First-principles data

A sheet of Nb3SnSe8 was studied in PET-OMat-S (machine-learned potential), where its formation energy equals -0.6 eV per atom.
Within LAK, CdBe4Se5 (I-4m2) (remark: doubtful: it includes the strain energy of another functional's geometry) is found to have a formation energy of -0.8 eV per atom.
Within PET-OMAD-S (machine-learned potential), Y2Sc4AlGaN8 (Cmmm) is found to have a formation energy of -1.6 eV per atom.
η-TiNi3 (P63/mmc) was studied in MACE-MPA-0 (machine-learned potential), where its formation energy equals -0.5 eV per atom. Experimentally, TiNi3 (P63/mmc) has a formation enthalpy of -140.16 kJ/mol (298 K).
Bi2GaSbTe6 (Cm) was studied in PBEsol, where its formation energy equals 0.0 eV per atom.
Within PET-MAD-S 1.6 (machine-learned potential), Ga4PAs2Sb (R3m) is found to have a formation energy of -0.4 eV per atom.
Within PET-MAD-S 1.6 (machine-learned potential), HfZr (R-3m) is found to have a formation energy of 0.1 eV per atom.
CoPtGe2 (Pmn21) was studied in PBE, where its formation energy equals -0.3 eV per atom.
Hf3ZrS8 (P2/m) was studied in rev-vdW-DF2 (remark: doubtful: it includes the strain energy of another functional's geometry), where its formation energy equals -1.8 eV per atom.
Within r2SCAN, Pd3BiSbSe2 (C2/m) (remark: doubtful: it includes the strain energy of another functional's geometry) is found to have a formation energy of -0.4 eV per atom.
Within revPBE+D3(BJ), BiTeI (P3m1) is found to have a formation energy of -0.5 eV per atom. As measured, it has a formation enthalpy of -82.58 kJ/mol (298 K, EMF data of Aliev and Babanly 2008).
nickel monohydride (Fm-3m) was studied in LDA (remark: doubtful: it includes the strain energy of another functional's geometry), where its formation energy equals -0.2 eV per atom. In experiments on it, the formation enthalpy is -4.4 kJ/mol.
Within LDA, InAlAsSb (Pm) is found to have a formation energy of -0.2 eV per atom.
InAlGa2Sb4 (Pmm2) was studied in r2SCAN, where its formation energy equals -0.2 eV per atom.
Hf2Se3S (Cm) was studied in PBE+D3(BJ), where its formation energy equals -1.4 eV per atom.
Within PET-OMat-S (machine-learned potential), Sn7GeSi4C4 (Cm) is found to have a formation energy of 0.2 eV per atom.